Computed values

Crystal; Space group; experimental value; Method; Remark; Result
HoOs3IrP12; R-3; -; HSE06 hybrid DFT; 4f levels left out; theoretical least direct gap 0.67 eV
Tl2SiF6; Fm-3m; -; HSE06 hybrid DFT; -; "theoretical least direct gap 6.05 eV; theoretical band gap with spin-orbit coupling 5.82 eV"
AuAlTe2; I-42d; -; HSE06 hybrid DFT; -; theoretical least direct gap 1.19 eV
CsDyCdSe3; Cmcm; band gap 2.51 eV (single crystal, (001) face); HSE06 hybrid DFT; 4f levels left out; "theoretical least direct gap 3.11 eV; theoretical band gap with spin-orbit coupling 2.99 eV"
Ba3GaN3HF; P-1; -; r2SCAN meta-GGA; -; theoretical least direct gap 1.88 eV
Be2SiS4; P21; -; HSE06 hybrid DFT; -; theoretical least direct gap 3.73 eV
Ga4GeS4; I-4; -; HSE06 hybrid DFT; -; theoretical least direct gap 2.85 eV
Li2SiS3; Cmc2_1; -; HSE06 hybrid DFT; -; theoretical least direct gap 4.36 eV
Na2CuAsSe2S2; C2; -; HSE06 hybrid DFT; -; theoretical least direct gap 2.03 eV
BeB6C; C2/m; -; HSE06 hybrid DFT; -; theoretical least direct gap 1.41 eV
Mg2GaAsN4; I-4; -; HSE06 hybrid DFT; -; "theoretical least direct gap 4.00 eV; theoretical band gap with spin-orbit coupling 4.00 eV"
Nb2SiTe4; P2_1/c; -; HSE06 hybrid DFT; -; theoretical least direct gap 0.67 eV
GeO2; I-43m; "GeO2 (amorphous): density 3.64 g/cm³; GeO2 (rutile, P42/mnm): band gap 4.68 eV (10 K, optical absorption), band gap 4.68 eV"; HSE06 hybrid DFT; -; "theoretical least direct gap 5.87 eV; theoretical band gap with spin-orbit coupling 5.83 eV; density 2.81 g/cm³; energy above competing phases 26 meV/atom"
Sr2Sb2O7 weberite; -; -; HSE06 hybrid DFT; -; theoretical least direct gap 3.67 eV
Ag2SiO3; Cmc2_1; -; r2SCAN meta-GGA; -; theoretical least direct gap 0.89 eV
Sc2Se3; R-3m; Sc2Se3 (Fddd): band gap 2.13 eV; HSE06 hybrid DFT; -; theoretical least direct gap 2.80 eV
MgBe2Se3; Cc; -; HSE06 hybrid DFT; -; theoretical least direct gap 3.85 eV
NaGaSi7P2; P21/m; -; HSE06 hybrid DFT; -; "theoretical least direct gap 1.20 eV; density 2.61 g/cm³; energy above competing phases 14 meV/atom"
Cu3TaTe3S; R3m; -; HSE06 hybrid DFT; -; theoretical least direct gap 2.41 eV
Gd2AsO2; Cmce; -; HSE06 hybrid DFT; -; theoretical least direct gap 1.65 eV
Li2BeSiO4; C222_1; -; HSE06 hybrid DFT; -; theoretical least direct gap 7.69 eV
CsRbSnBrCl5; Imm2; -; r2SCAN meta-GGA; -; theoretical least direct gap 2.69 eV
alpha-PdCl2; -; -; HSE06 hybrid DFT; -; theoretical least direct gap 2.86 eV
GeNb9O9Cl20F; Cm; -; r2SCAN+D4; -; theoretical least direct gap 1.21 eV